Compound; Symmetry; System; Method; Remark; Formation energy per atom [eV per atom]; experiment
tr3-calcium disilicide; -; -; PET-OMat-S (machine-learned potential); -; -0.37; CaSi2 (6-layer polytype, R-3m): formation enthalpy -113.4 kJ/mol, or -0.3918 eV/atom (powder, 298 K, Knudsen effusion mass spectrometry and microbalance)
GeSi2; P3m1, no. 156; -; PBEsol; doubtful: it includes the strain energy of another functional's geometry; 0.02; -
CdScInSe4; P222, no. 16; -; PBE; -; -0.87; -
GeSb2Se4; R3m; sheet, 1 layer; rev-vdW-DF2; -; -0.20; -
HfSnSe4; P2/m, no. 10; two-dimensional crystal, 1-layer; PBE+D3(BJ); -; -0.70; -
V2CSi; R-3m, no. 166; -; PBEsol; -; -0.52; -
Rb2CaH4; I4/mmm; -; PBEsol; -; -0.35; -
AuCuSn2; P3m1, no. 156; -; r2SCAN; -; -0.08; -
ZnSiO3; R32; -; PBE; doubtful: it includes the strain energy of another functional's geometry; -1.99; ZnSiO3 (phase not stated): formation enthalpy -1263 kJ/mol, or -2.6171 eV/atom (298 K)
epsilon-dititanium nitride; -; -; MACE-MPA-0 (machine-learned potential); -; -1.35; formation enthalpy -397.4 kJ/mol (handbook value quoted as experimental)
NiSe; P4/nmm; -; PBE+D3(BJ); -; -0.21; NiSe (phase not stated): formation enthalpy -74.893 kJ/mol
TiPtSi; Pnma, no. 62; -; PBEsol; doubtful: it includes the strain energy of another functional's geometry; -1.07; -
Mg4Zn3O7; R-3m, no. 166; -; MACE-MPA-0 (machine-learned potential); -; -2.23; -
YAg4In; F-43m, no. 216; -; PET-OMat-S (machine-learned potential); -; -0.26; -
Fe7Co5Pt2; Cmmm; -; MACE-MPA-0 (machine-learned potential); -; -0.03; -
Hf3ZrCN3; R3m; -; PET-OMAD-S (machine-learned potential); -; -1.76; -